| Compound | Space group | System | Method | Theoretical lowest direct band-gap energy E_dir [eV] | expt. |
|---|---|---|---|---|---|
| SrCu2O2 | I41/amd | -0.8% uniaxial strain along [110] | HSE06 | 3.140 | unstrained SrCu2O2 (I41/amd): band gap 3.34 eV (polycrystal, spectroscopic ellipsometry) |
| ordered Mg0.4Cd0.6S | Imm2 | - | r²SCAN+D3(BJ)-ATM | 2.244 | - |
| ordered Ga0.25Al0.75P0.25As0.75 | Amm2 | +3% biaxial strain parallel to (001), zero out-of-plane strain | HSE06 | 1.655 | - |
| CdBe4S2Se3 | R3m | - | LDA | 2.247 | - |
| ordered In0.5Ga0.5S0.75Se0.25 | Cm | - | r2SCAN | 1.411 | - |
| Al2SSe2 | Cc | +2% (010) biaxial strain | DD-r²SCANH | 4.336 | - |
| cubic CdS | F-43m | -1% uniaxial deformation along [110] | SOGGA11-X | 3.857 | unstrained CdS (sphalerite, F-43m): band gap 2.42 eV (298 K) |
| YScAlN3 | P3m1 | +1.6% [1-100] uniaxial strain, lateral dimensions fixed | SCAN0 | 3.672 | - |